Calculated properties

[the study of a defect (r2SCAN, against HSE06's band edges)] bixbyite In2O3 in Ia-3, cubic, S_i center: ΔH_f of the defect at E_F = E_VBM + E_g/2 in its most favorable growth limit = 1.39 eV, interstitial formation energy at mid-gap (elemental reference) = 1.25 eV
[r²SCAN] Y2HfO5 in Cmcm, orthorhombic: average volume per atom = 15.5 A^3/atom
[r²SCAN] Co12Pt17 in I-43m, cubic: average volume per atom = 13.7 A^3/atom
[r2SCAN+rVV10] Y3Te2 in P-3m1: enthalpy of formation = -1.17 eV atom⁻¹
[PBEsol ΔSCF, scaled to measurement] KLaS2 in R-3m: estimated energy of the first Ce³⁺ 4f–5d absorption band = 2.75 eV
[r²SCAN] Ba3Ir2O7 in I4/mmm, tetragonal (remark: the magnetic order is undecided): largest local moment = 0.23 μ_B, saturation magnetization = 0.00 T, spin polarization ratio at the Fermi energy (absolute value) = 0.00 %, energy gain of the FM state over the most stable alternative spin configuration = -3 meV per magnetic atom
[r2SCAN+rVV10] Ge2SeS in Pmc21: ρ = 4.75 g/cc, energy above the convex hull of competing phases = 31 meV per atom, cohesive energy per atom = 3.72 eV atom⁻¹
[band alignment in G0W0 (on r2SCAN's bands)] MgZn4Te5 in P3m1, (10-10) surface: IP (G0W0, most stable surface) = 6.34 eV, electron affinity from one-shot GW = 3.70 eV
[r2SCANh] Y17GaIr6O36 in P1, triclinic: enthalpy of formation = -3.00 eV atom⁻¹
[r2SCAN+rVV10] Sr3Ge2B6O16 in P-1, triclinic: enthalpy of formation = -2.73 eV atom⁻¹
[r²SCAN] Bi2W2O9 in Pbcn, (310) surface: VBM depth below vacuum = 7.32 eV
[r2SCAN+rVV10] SiTe in P-3m1, trigonal: average volume per atom = 27.3 A^3/atom
[r²SCAN] Ag5Au2 in C2/c, monoclinic: ρ = 12.74 g/cc, energy above the convex hull of competing phases = 10 meV per atom, cohesive energy per atom = 3.08 eV atom⁻¹, N(E_F) = 0.27 per eV per atom
[r²SCAN] Sc2Pt4Al3 in Cmce: ρ = 10.63 g/cc, energy above the convex hull of competing phases = 30 meV per atom, cohesive energy per atom = 5.82 eV atom⁻¹, N(E_F) = 0.40 per eV per atom
[r²SCAN] Hf2MoHg in Fm-3m, cubic: compression modulus = 153 GPa
[r2SCAN+rVV10] Ga2MoO6 in P4_2/mnm, tetragonal, (001)-oriented surface, on: cation (remark: with the H2O split): ΔE_ads(H2O) at a metal/metalloid cation site = -1.64 eV, relative energy of adsorption ΔE_ad(CO) − ΔE_ad(H2O) at a surface metal or metalloid ion = 1.03 eV
[HSE] ordered MgTe0.25Se0.75 in R3m, rhombohedral: theoretical minimum direct band gap = 2.46 eV, theoretical E_g (with SOC) = 2.17 eV
[r2SCAN+rVV10] BaCuScTe3 in Cmcm (remark: no self-trapped carrier was found): self-trapped hole (STH) binding energy = 0.00 eV
[r2SCANh] Zn26InS27 in F-43m: enthalpy of formation = -0.98 eV atom⁻¹
[HSE] In2Ga3P3Te3 in Cm, monoclinic: theoretical minimum direct band gap = 1.40 eV, theoretical E_g (with SOC) = 1.28 eV, ρ = 5.09 g/cc, energy above the convex hull of competing phases = 110 meV per atom
[the study of doping limits (r2SCAN, against HSE06's band edges)] Sc3AlO6 in R-3: n-type doping limit (E_CBM − E_F) = 0.338 eV, VBM-referenced Fermi energy at the hole-doping limit = 0.93 eV
[HSE] Li3Al2VO6 in C2/m, monoclinic: theoretical band gap = 3.20 eV
[r2SCANh] YAg4Ga3(SO4)8 in C2/m, monoclinic: magnetization M = 0.00 μB per atom
[HSE06 with spin-orbit coupling where it matters, at 300 K] CuPt-ordered In0.5Ga0.5P: valence-band DOS effective mass m_d* from HSE06 = 0.54 m_e
[HSE] Li16Fe8AlB7O32 in C2, monoclinic: ρ = 3.18 g/cc, energy above the convex hull of competing phases = 42 meV per atom
[r2SCAN, with faces that a learned potential relaxed and DFT didn't] Zr4InC2 in Cmcm, orthorhombic: E_form of a 5 nm particle from MLFF-relaxed slabs not re-relaxed in DFT = -0.417 eV atom⁻¹
[r²SCAN] TcCd11As24 in C222, orthorhombic, (021)-oriented surface: E_surf = 0.56 J m⁻²
[a Pourbaix diagram (r2SCAN, with tabulated energies of ions and oxides)] LaPd2Pt3 in P6/mmm, hexagonal, pH: 7: Gibbs free energy relative to the stable Pourbaix phases at 0 V and pH 7 = 0.29 eV atom⁻¹, atomic fraction lost to dissolution or gas evolution at pH 7 and 0 V (excluding O and H) = 17 %, volume ratio of oxygen-containing solid products to the parent phase at pH 7 and 0 V = 0.0
[the study of a defect (r2SCAN+rVV10, against HSE06's band edges)] Mg4Se3S in R3m, interstitial C: ΔH_f of the defect at E_F = E_VBM + E_g/2 in its most favorable growth limit = 4.84 eV, interstitial formation energy at mid-gap (elemental reference) = 4.84 eV
[r²SCAN] Ti5NbO12 in C2/m, monoclinic: ρ = 4.53 g/cc, energy above the convex hull of competing phases = 12 meV per atom, cohesive energy per atom = 6.78 eV atom⁻¹, N(E_F) = 0.37 per eV per atom
[r²SCAN] Au7PS6 in P2_13, cubic: theoretical band gap = 1.92 eV
[r2SCAN+rVV10] cubic Mg2Ge, (111)-oriented surface: semi-local DFT electron affinity (EA) = 2.87 eV, IE (semilocal DFT) = 3.26 eV